Simulation summary

HSE06@PBE run on tetragonal MoWS₆ (molybdenum tungsten sulfide) in P4cc finished: calculated band gap = 1.48 eV
GGA-PBEsol run on hexagonal InMnO₃ (indium manganese oxide) in P6₃/mmc, Sn substitutional on Mn, Sn doping level: 12.5% (remark: not the ground state) finished: density of states within about 0.4 eV of the Fermi level = 0.172 states/eV per atom, spin polarisation near the Fermi level = 35.45 %, net spin moment of the cell = 28.01 μB, largest spin moment on one atom = 3.286 μB
GGA-PBE run on tetragonal Cu₂HgI₄ (1 0 1) surface, 5.6 Å slab finished: electron affinity = 4.10 eV
r²SCAN+rVV10 run on ZrMoSe2Te2 in Pm, sheet, 2 layers finished: mean distance to the nearest neighbour = 2.664 Å, height between the outermost atoms = 11.27 Å, mean spacing of the layers = 7.221 Å
GGA-PBE run on shandite-type Ni₃In₂S₂, neutral In monovacancy (8-fold site), 28-atom supercell, elemental reference states finished: formation energy = 1.23 eV
GGA-PBE run on trigonal Cd₆S₃Se₂Te in P3m1, neutral Cd monovacancy (site 1 of 6), simulation box of 36 atoms (remark: doubtful: the moment doesn't fit the electron count, so bands are partly filled on this k-mesh) finished: net spin moment of the cell = 0.751 μB, largest spin moment on one atom = 0.157 μB
PET-MAD-S 1.6 (machine-learned potential) run on orthorhombic Ga₂AlSb₃ (gallium aluminum antimonide) in Imm2 finished: formation energy = -0.24 eV per atom
PET-OMAD-S (machine-learned potential) run on orthorhombic WMo₂Si₆ (tungsten molybdenum silicide) in C222, (0 0 1) surface, 13.2 Å slab finished: surface energy = 1.83 J/m²
GGA-PBEsol run on monoclinic Ga₂Al₂N₃As in Pm, neutral Al monovacancy (3-fold site), 32-atom supercell, elemental reference states finished: formation energy = 2.86 eV
GGA-PBEsol run on Pd5PtGe3 in Amm2 finished: lattice constant a = 3.487 Å, lattice constant b = 11.51 Å, lattice constant c = 6.662 Å, density = 11.74 g/cm³, mean distance to the nearest neighbour = 2.516 Å, shortest distance between two atoms = 2.462 Å
GGA-PBEsol run on MgCdSn2Si4O12 in C2 finished: formation energy = -2.37 eV per atom
HSE06@PBE run on 2H-GaS, free-standing 2D crystal, 3-layer-thick film finished: calculated band gap = 2.54 eV [experimental value: GaS (2H hexagonal, P63/mmc): band gap 2.7 eV (few layers, 5 layers, spectroscopic imaging ellipsometry)]
GGA-PBEsol run on cubic intermetallic NiIn₂ in Fm-3m, neutral H interstitial, 24-atom supercell, Ni-rich conditions finished: formation energy = 0.30 eV
GGA-PBEsol run on MnP-type PdGe in Pnma, Al substitutional on Ge, 1/16 substitution finished: density of states within about 0.4 eV of the Fermi level = 0.272 states/eV per atom
HSE06@PBE run on trigonal InAl₂P₃ (indium aluminum phosphide) in P3m1, (11-20) surface, 5.9 Å slab finished: ionization potential = 6.02 eV
BLYP run on baddeleyite-type TaNO (0 1 0) surface, 7.5 Å slab finished: electron affinity = 2.11 eV
GGA-PBEsol run on Li2NbBiO6 in R-3, (11-20) surface, 7.8 Å film finished: calculated band gap = 1.01 eV
GGA-PBE run on Zr2Al in I4/mcm, neutral C interstitial, 24-atom cell finished: largest shift of a host atom = 0.263 Å
r²SCAN+D3(BJ) run on trigonal In₂AlGaTe₄ (indium aluminum gallium telluride) in P3m1 finished: lattice constant a = 4.186 Å, lattice constant c = 17.65 Å
GGA-PBE run on GeSc2S4 in I-4m2 finished: density = 3.310 g/cm³, mean distance to the nearest neighbour = 2.560 Å, lattice constant a = 5.269 Å, lattice constant c = 10.51 Å, mean distance from S to its 4 nearest neighbours = 2.623 Å
GGA-PBE run on Nb4FeSi in P4/mcc, Ga substituting for Si, 1 in 4 finished: substitution energy = 0.97 eV
PBE+D3(BJ) run on trigonal CdHgBe₂S₄ (cadmium mercury beryllium sulfide) in P3m1 (remark: doubtful: it includes the strain energy of another functional's geometry) finished: formation energy = -0.63 eV per atom
optB88-vdW run on rhombohedral PdPtAsI in R3m, free-standing 2D crystal, 1-layer slab finished: density of states within about 0.2 eV of the Fermi level = 0.444 states/eV per atom
PET-OMat-S (machine-learned potential) run on hexagonal WSeTe in P-6m2, neutral antisite Te on the W sublattice (next to 6 Se), 36-atom supercell, elemental reference states (remark: doubtful: it includes the strain energy of another functional's geometry) finished: formation energy = 3.99 eV
r²SCAN+D3(BJ) run on bismuthinite (Bi₂S₃), free-standing 2D crystal, 1-layer slab finished: electron affinity = 4.26 eV
GGA-PBEsol run on α-Ca (1 1 0) surface, 13.5 Å slab finished: distance between the film's outermost nuclei = 11.41 Å
GGA-PBEsol run on orthorhombic In₂AlAsSb₂ (0 1 0) surface in Imm2, 6.6 Å slab finished: electron affinity = 4.57 eV
DFT-LDA run on monoclinic WMo₃S₄Te₄ in Pm, neutral Mo monovacancy (site 3 of 3), simulation box of 24 atoms (remark: doubtful) finished: net spin moment of the cell = 0.322 μB, largest spin moment on one atom = 0.110 μB
DFT-LDA run on trigonal Pt₄Te₅S₃ in P3m1 (remark: doubtful: it includes the strain energy of another functional's geometry) finished: formation energy = -0.41 eV per atom
HSE06@PBE run on orthorhombic Ga₂Al₂PN₃ (1 1 0) surface in Fmm2, 4.8 Å slab finished: calculated band gap = 1.81 eV
RPBE run on wolframite InTaO4 in P2/c finished: calculated band gap = 3.64 eV
PET-OMat-S (machine-learned potential) run on rhombohedral LiSbSn₂O₆ in R3, neutral Sn monovacancy (site 1 of 2), 30-atom supercell, elemental reference states finished: formation energy = 2.79 eV